Simulation summary

When GaAl₂N₃ (No. 156) is calculated with SevenNet-0 (machine-learned potential), the Voigt–Reuss–Hill shear modulus is 96.79 GPa, the Young's modulus (Voigt–Reuss–Hill average) is 249.1 GPa, the elastic stiffness coefficient c11 is 359.9 GPa, the elastic stiffness coefficient c12 is 129.8 GPa, the elastic stiffness coefficient c13 is 95.50 GPa and the elastic stiffness coefficient c33 is 390.1 GPa.
When CaTiO₃ (No. 38) is calculated with PET-OMAD-S (machine-learned potential), the average volume per atom is 11.5 Å^3/atom. In experiments on CaTiO3 (Pnma), the volume is 11.17 Å³/atom (diffraction).